DFT results

1. orthorhombic Ga1 In1 P1 Sb1 in Pmm2: DFT-PBEsol (remark: without LO-TO splitting) highest Γ-point phonon frequency 307 cm^-1
2. hexagonal Al1 N1 Ti2 in P6$_3$/mmc, -2% axial strain in the [1$\bar{1}$00] direction: DFT-r2SCAN (remark: without LO-TO splitting) highest Γ-point phonon frequency 625 cm^-1
3. monoclinic Cl2 Hg1 Sb2 Se2 in C2/m: optB88-vdW (remark: without LO-TO splitting) highest Γ-point phonon frequency 200 cm^-1
4. beta-HgS in F-43m, +2% biaxial strain in the (001) plane: PET-OMAD-S+D3(BJ) (machine-learned potential) (remark: without LO-TO splitting) highest Γ-point phonon frequency 187 cm^-1 [observed: HgS (F-43m): highest zone-centre phonon 177 cm⁻¹ (film, optical spectra)]
5. trigonal Al3 P1 Sb2 in P3m1: DFT-r2SCAN (remark: without LO-TO splitting) highest Γ-point phonon frequency 433 cm^-1
6. rhombohedral Al1 Ba1 Cu2 in R$\bar{3}$m, +2.25% strain along [0001], no Poisson relaxation: DFT-r2SCAN (remark: without LO-TO splitting) highest Γ-point phonon frequency 314 cm^-1
7. NaCl-type MgSe: DFT-HSE06 (remark: without LO-TO splitting) highest Γ-point phonon frequency 183 cm^-1
8. L12 TiIr$_3$ in Pm$\bar{3}$m: DFT (LDA) (remark: without LO-TO splitting) highest Γ-point phonon frequency 219 cm^-1